{"compound": "4H-SiC", "system": "(10-10)-plane biaxial strain: -0.5%", "method": "r2SCAN", "remark": "without LO-TO splitting", "highest phonon wavenumber at q = 0 (without LO–TO splitting) [cm-1]": 939, "expt.": "unstrained SiC (3-layer polytype, F-43m): highest zone-centre phonon = 795 cm⁻¹ (Raman)"}
{"compound": "SrAgSCl", "space_group": "P4/nmm", "system": "uniaxially strained by +2.4% along [001]", "method": "r2SCAN", "remark": "without LO-TO splitting", "highest phonon wavenumber at q = 0 (without LO–TO splitting) [cm-1]": 276}
{"compound": "AgTlTe (silver thallium telluride)", "space_group": "P-6m2", "method": "PET-OMat-S (machine-learned potential)", "remark": "without LO-TO splitting", "highest phonon wavenumber at q = 0 (without LO–TO splitting) [cm-1]": 133}
{"compound": "In2AlGaB2Sb6", "space_group": "P1", "method": "PET-OMat-S (machine-learned potential)", "remark": "without LO-TO splitting", "highest phonon wavenumber at q = 0 (without LO–TO splitting) [cm-1]": 520}
{"compound": "GeC", "space_group": "P-6m2", "system": "(0001)-plane biaxial strain: -3%, cell clamped out of plane", "method": "GFN1-xTB (tight binding)", "remark": "without LO-TO splitting", "highest phonon wavenumber at q = 0 (without LO–TO splitting) [cm-1]": 950}
{"compound": "MnPtO4 (manganese platinum oxide)", "space_group": "I41md", "method": "PBEsol", "remark": "not the ground state; without LO-TO splitting", "highest phonon wavenumber at q = 0 (without LO–TO splitting) [cm-1]": 769}
{"compound": "WMnFeAl", "space_group": "F-43m", "method": "MACE-MPA-0 (machine-learned potential)", "remark": "without LO-TO splitting", "highest phonon wavenumber at q = 0 (without LO–TO splitting) [cm-1]": 342}
{"compound": "SrCa2F6 (strontium calcium fluoride)", "space_group": "P-31m", "method": "vdW-DF-cx", "remark": "without LO-TO splitting", "highest phonon wavenumber at q = 0 (without LO–TO splitting) [cm-1]": 400}
{"compound": "L10 CoPt", "system": "[110] axis strained by +2.4%, remaining dimensions unchanged", "method": "BEEF-vdW", "remark": "without LO-TO splitting", "highest phonon wavenumber at q = 0 (without LO–TO splitting) [cm-1]": 192}
{"compound": "NbRu2RhAl2 intermetallic", "space_group": "P4mm", "method": "PET-OMat-S (machine-learned potential)", "remark": "without LO-TO splitting", "highest phonon wavenumber at q = 0 (without LO–TO splitting) [cm-1]": 375}
{"compound": "BaRh2Sn intermetallic", "space_group": "R-3m", "system": "uniaxially strained by +1.5% along [0001]", "method": "HSE06", "remark": "without LO-TO splitting", "highest phonon wavenumber at q = 0 (without LO–TO splitting) [cm-1]": 208}
{"compound": "SrAsH", "space_group": "R3m", "method": "PBEsol+D3", "remark": "without LO-TO splitting", "highest phonon wavenumber at q = 0 (without LO–TO splitting) [cm-1]": 1833}